Calculated properties

At the LDA level, CsNO2 (cesium nitrite) (#44) shows a CBM effective mass of 1.92 m₀.
According to LDA, Ca2NiPtGa (Imm2) (at 6 GPa) has a DOS near E_F (about ±0.2 eV) of 0.502 states/eV per atom.
At the r²SCAN level, AlGa2AuSc3Ge2 (#38) shows an electron-phonon coupling constant λ of 0.689 and an electron mean free path at room temperature of 2.918 nm.
According to r²SCAN, SnPb (#166) has a DOS near E_F (about ±0.2 eV) of 0.160 states/eV per atom.
At the r²SCAN level, CuMoCa2N2 (#47) (remark: doubtful: two programs disagree under PBEsol) shows a magnetic moment per atom of 0.40 μB per atom.
According to PBEsol, Cu2HfSi2 (#139) has a minimum optical phonon frequency ω_min at the Γ point (imaginary modes negative) of 137.1 cm⁻¹, a phonon-limited basal-plane resistivity at room temperature of 23.16 μΩ·cm, a ρ_c (phonon-limited, 300 K) of 31.51 μΩ·cm, an electron-phonon coupling constant λ of 0.297 and an electron mean free path at room temperature of 10.81 nm.
According to GFN1-xTB (tight binding), AlGa3P4 (#160) (remark: without LO-TO splitting) has a highest optical phonon frequency at Γ of 387 cm⁻¹.
At the PET-MAD-S 1.6 (machine-learned potential) level, Ag (elemental silver) (#225) (+1% axial strain in the [110] direction) shows a mean atomic volume of 17.5 Å³/atom. Experimentally, unstrained Ag (Fm-3m) has a volume of 16.87 Å³/atom (diffraction).